Crystal & Symmetry & Case & Method & Remark & Result & expt. \\
\hline
calcite-type MgCO3 & - & substitutional H impurity at the O site, 1 of 18 replaced & DFT-PBEsol & - & calculated widest gap near the Fermi level 4.074 eV; calculated gap between filled and empty levels 0.673 eV & - \\
Mg2SnO4 & Pbam & (100) surface, 5.2 Å film & DFT-HSE06 & - & electron affinity 4.24 eV & - \\
CdCl2 & Pnnm & (001) surface, 3.9 Å film & DFT-r2SCAN & - & ionization potential 8.23 eV & - \\
CrB-type SrSi & - & - & DFT-PBE & - & volume 27.8 Å³ per atom & volume 27.64 Å³/atom (diffraction) \\
tetragonal ZrOS & - & substitutional As impurity at the S site, 1 of 8 replaced & DFT-r2SCAN & doubtful: the moment doesn't fit the electron count, so bands are partly filled on this k-mesh & net spin moment of the cell 0.555 μB; largest spin moment on one atom 0.114 μB & - \\
ScAu2 & I4/mmm & - & DFT-PBEsol & - & lattice constant a 3.504 Å; lattice constant c 8.688 Å & a = 3.508, c = 8.725 Å (MoSi2 type) \\
Ti3MoN2(010) & Imm2 & thickness t = 8.3 Å & DFT-PBEsol & - & surface energy 2.11 J/m² & - \\
Hf2Pt2Se3STe4 & - & two-dimensional (2D) nanosheet & DFT-PBE & doubtful: the cells may differ in a second way, such as a distortion that only some of them made, so their differences needn't come from the stated change & work function 4.48 eV & - \\